Calculated properties

[N12] Na₆AsPS₈ (Pm, No. 6): volume per atom = 26 A^3/atom
[hybrid DFT (HSE06)] CaSnGe3O9 (C2): volume per atom = 13 A^3/atom
[MACE-MPA-0 (machine-learned potential)] Mo2RhNi (I4/mmm): volume per atom = 14 A^3/atom
[DFT (r2SCAN)] TaRuRhGa (I4̄m2, No. 119): volume per atom = 15 A^3/atom
[DFT (PBEsol)] PtBi₂ (Pnnm, No. 58): volume per atom = 26 A^3/atom; vs experiment: PtBi2 (Pa-3): volume = 25.08 Å³/atom (diffraction)
[PET-OMat-S (machine-learned potential)] CuAuB₂S₄ (P1, No. 1): volume per atom = 17 A^3/atom
[DFT (r2SCAN)] MoPt4 (I4/m): volume per atom = 15 A^3/atom
[DFT (PBEsol)] LaPt₄Ga₆ (P6̄m2, No. 187): volume per atom = 17 A^3/atom